DFT results

CsCl-type VRu (+3% uniaxial strain along [111]) was studied in PBEsol, where its density of states N(E) averaged over approximately E_F ± 0.2 eV equals 1.629 states/eV per atom, its average Fermi velocity equals 2.977 10⁵ m/s, its strain energy E_s equals 9.556 meV atom⁻¹ and its uniaxial stress (tension positive) equals 7.829 GPa. Within MS-PBEl, Cr2Ta2C3 in No. 12 is found to have a density of states N(E) averaged over approximately E_F ± 0.2 eV of 0.469 states/eV per atom. Within r2SCAN, Ca2N2F in No. 15 (-1% biaxial strain in the (001) plane) is found to have a density of states N(E) averaged over approximately E_F ± 0.2 eV of 0.266 states/eV per atom, a strain energy E_s of 1.174 meV atom⁻¹ and a ⟨σ_∥⟩ (tension positive) of -1.295 GPa. VGeP in No. 107 was studied in N12, where its density of states N(E) averaged over approximately E_F ± 0.2 eV equals 0.407 states/eV per atom, its average Fermi velocity equals 2.988 10⁵ m/s, its G_H equals 136.9 GPa, its Hill-averaged Young's modulus equals 326.3 GPa, its C11 equals 364.7 GPa and its C12 equals 114.9 GPa. Within LDA, Mo3Rh2Pt in P4/mmm (on the lattice of V3Rh2Pt) is found to have a density of states N(E) averaged over approximately E_F ± 0.2 eV of 0.680 states/eV per atom. TiZrGe in No. 25 was studied in rSCAN, where its density of states N(E) averaged over approximately E_F ± 0.2 eV equals 0.785 states/eV per atom. Mo2CSi in No. 194 was studied in r2SCAN, where its density of states N(E) averaged over approximately E_F ± 0.2 eV equals 0.572 states/eV per atom. Ti4AuC2S in No. 187 (on the lattice of V4AuC2S) was studied in HSE06, where its density of states N(E) averaged over approximately E_F ± 0.2 eV equals 0.485 states/eV per atom. Within PBEsol, full-Heusler Co2FeAl (-0.75% uniaxial strain along [111]) is found to have a density of states N(E) averaged over approximately E_F ± 0.2 eV of 0.282 states/eV per atom, an average Fermi velocity of 5.974 10⁵ m/s, a spin polarization ratio near the Fermi energy of 53.55 %, a largest on-site spin moment of 2.723 μ_B, a strain energy E_s of 0.736 meV atom⁻¹ and a uniaxial stress (tension positive) of -2.884 GPa. Experimentally, CoFe0.5Al0.5 (Pm-3m) has an ordered moment of 2.68 μB (film, 10 nm, for Fe, 300 K, XMCD sum rules). Y2CrN in No. 166 (+1.5% biaxial strain in the (0001) plane) was studied in PBEsol, where its density of states N(E) averaged over approximately E_F ± 0.2 eV equals 0.720 states/eV per atom, its average Fermi velocity equals 2.725 10⁵ m/s, its spin polarization ratio near the Fermi energy equals 18.33 %, its largest on-site spin moment equals 3.597 μ_B, its strain energy E_s equals 4.373 meV atom⁻¹ and its ⟨σ_∥⟩ (tension positive) equals 2.564 GPa. CuPdAs in No. 129 (on the lattice of RhPdAs) was studied in HSE06, where its density of states N(E) averaged over approximately E_F ± 0.2 eV equals 0.359 states/eV per atom. Within LDA, Sc2SbP in P63/mmc is found to have a density of states N(E) averaged over approximately E_F ± 0.2 eV of 0.487 states/eV per atom. Within optB88-vdW, Sn2TaS3Te3 in No. 156 is found to have a density of states N(E) averaged over approximately E_F ± 0.2 eV of 0.617 states/eV per atom. BaLaCuO4 in I4mm (+1% biaxial strain in the (001) plane) was studied in PBEsol, where its density of states N(E) averaged over approximately E_F ± 0.2 eV equals 0.246 states/eV per atom, its strain energy E_s equals 1.397 meV atom⁻¹ and its ⟨σ_∥⟩ (tension positive) equals 1.728 GPa. Within r2SCAN, In3IrAu2 in No. 123 is found to have a density of states N(E) averaged over approximately E_F ± 0.2 eV of 0.343 states/eV per atom. Within rev-vdW-DF2, Al4ZnGa in No. 123 (on the lattice of Mg4ZnGa) is found to have a density of states N(E) averaged over approximately E_F ± 0.2 eV of 0.470 states/eV per atom. Within r2SCAN+SOC, Mg2YPd2 in No. 139 (on the lattice of Mg2YNi2) is found to have a density of states N(E) averaged over approximately E_F ± 0.2 eV of 0.454 states/eV per atom. TiMoCu in P4/nmm was studied in AM05, where its density of states N(E) averaged over approximately E_F ± 0.2 eV equals 0.541 states/eV per atom. V2GaC MAX phase was studied in HISS, where its density of states N(E) averaged over approximately E_F ± 0.2 eV equals 0.409 states/eV per atom. Ga2In2N3As in No. 8 was studied in AM05, where its density of states N(E) averaged over approximately E_F ± 0.2 eV equals 0.114 states/eV per atom. Within rMS-RPBEl, Cu5Al3 in No. 65 is found to have a density of states N(E) averaged over approximately E_F ± 0.2 eV of 0.183 states/eV per atom. CaNiGe in No. 129 was studied in r2SCAN, where its density of states N(E) averaged over approximately E_F ± 0.2 eV equals 0.690 states/eV per atom. Within TPSS, BaPdAgCd in No. 160 (on the lattice of BaPdAgIn) is found to have a density of states N(E) averaged over approximately E_F ± 0.2 eV of 0.455 states/eV per atom and an average Fermi velocity of 6.016 10⁵ m/s. Within optB88-vdW, AlRuGa in No. 63 (remark: doubtful: the average over energy may be far from the value at the Fermi level itself, and can even change the other way) is found to have a density of states N(E) averaged over approximately E_F ± 0.2 eV of 0.223 states/eV per atom.